Calculated properties

According to r2SCAN+D3(BJ), tetragonal dihydrogen monoxide (H2O) [P42nm] (+1.2% [001] uniaxial strain) (remark: doubtful) has an average volume per atom of 5.9 Å³/atom. When unstrained H2O (R-3) is measured, the volume is 8.45 Å³/atom (diffraction).
According to DFT-PBE, orthorhombic ScBN2 [Pmmn] (in the InBN2 lattice) has a calculated electronic band gap of 0.90 eV.